With r²SCAN0, we obtain for SbF3 (Swarts reagent) (Ama2) a length of lattice vector a of 7.187 Å, a b of 7.454 Å and a c-axis length of 4.908 Å. Measurements on it find a = 7.26, b = 7.46, c = 4.95 Å (diffraction, on the paper's own axes).
With HSEsol, we obtain for MnPSe3 (manganese selenophosphate) (R-3) a formation enthalpy of -0.57 eV atom⁻¹.
Calculations on B20 chromium monosilicide with rev-vdW-DF2 yield a V/N of 12.0 Å3/atom. In experiments on it, the volume is 12.33 Å³/atom (diffraction).
Calculations on zinc-blende boron monophosphide with B3LYP yield a highest zone-center phonon frequency with LO-TO splitting of 822 1/cm and a Γ-point LO phonon wavenumber of 822 1/cm. Experimentally, it has a zone-centre LO phonon of 830 cm⁻¹ (298 K).
With OFR2, we obtain for Sn4As3 (R-3m) (remark: the same as without the splitting, since it is a metal in OFR2) a highest zone-center phonon frequency with LO-TO splitting of 170 1/cm.
With PBE0, we obtain for CaV2O6 (C2/m) (remark: it relaxed far from the starting structure) a V/N of 15.1 Å3/atom.
Calculations on Cu3CdTi4O12 (Im-3) with revPBE+D3 yield a theoretical direct gap E_g^dir of 0.63 eV.
With r2SCAN, we obtain for benitoite (BaTiSi3O9) an atomization energy per atom of 6.51 eV atom⁻¹.
Calculations on Heusler Ni2MnSn (Fm-3m) with rev-vdW-DF2 yield a net magnetization of 1.00 μB per atom. When it is measured, the saturation moment per atom is 1.05 μB (L2_1 Heusler).
Calculations on A-type lanthanum sesquioxide with r²SCANh yield a shear modulus of a randomly oriented polycrystal of 44.2 GPa, an isotropic Young's modulus of 118 GPa, an isotropic Poisson ratio ν of 0.341, a second-order elastic constant C11 of 218 GPa, a second-order elastic constant C12 of 129 GPa and a second-order elastic constant C13 of 86.4 GPa.
With PBE, we obtain for B11 TiAu (P4/nmm) a formation enthalpy of -0.44 eV atom⁻¹.
With QSGW with the vertex, we obtain for 2H-molybdenum(IV) selenide (geometry from r2SCAN plus rVV10 nonlocal correlation) a theoretical direct gap E_g^dir of 1.70 eV. In the lab, MoSe2 (P63/mmc) shows a smallest direct gap of 1.42 eV (bulk).